| Compound | Symmetry | System | Functional | Remark | Volume [Å³/atom] | measured |
|---|---|---|---|---|---|---|
| YHgO6I | P312 | - | DFT (r2SCAN) | - | 13.7 | - |
| Ba3Hf2ZrO9 | Cmmm | - | hybrid DFT (HSE06) | - | 14.6 | - |
| BaSc2O2 | I4/mmm | - | DFT (r2SCAN) | - | 24.6 | - |
| TaRu5 | P4/mmm | - | hybrid DFT (HSE06) | - | 14.1 | - |
| molybdenum trioxide | Pnna | - | HSEsol | - | 13.5 | MoO3 (Pnma): volume 12.69 Å³/atom (diffraction) |
| Ta2GeSi3 | C2 | - | DFT (PBEsol) | - | 14.7 | - |
| KICl2 | P63/mmc | - | DFT (r2SCAN) | - | 41.8 | KICl2 (P21/c): volume 33.47 Å³/atom (diffraction) |
| PdCuZnAl | F-43m | - | PET-OMat-S (machine-learned potential) | - | 13.9 | - |
| Al4P2AsSb | I-4 | - | SOGGA | - | 22.8 | - |
| Ti5WIn2 | I4/mmm | - | DFT (PBEsol) | - | 17.2 | - |
| Ni2RhAl | P4/mmm | - | hybrid DFT (HSE06) | doubtful: it relaxed to a cell whose proportions differ from the given one's by over 8% | 12.3 | - |
| Mg3IrAu2 | P4/mmm | - | MACE-MPA-0 (machine-learned potential) | - | 16.9 | - |
| Ba5Ta4O15 | P-3m1 | +1% biaxial strain in the (0001) plane | PET-OMAD-S+D3(BJ) (machine-learned potential) | - | 14.0 | unstrained Ba5Ta4O15 (P-3m1): volume 14.29 Å³/atom (298 K, diffraction) |
| Sn2CSi5 | P-42m | - | TPSS | - | 20.4 | - |
| Ta3Pd2Zn | P4mm | - | r2SCAN+D3(BJ) | - | 15.8 | - |
| calcium monophosphide | P-6m2 | - | optB86b-vdW | - | 23.7 | - |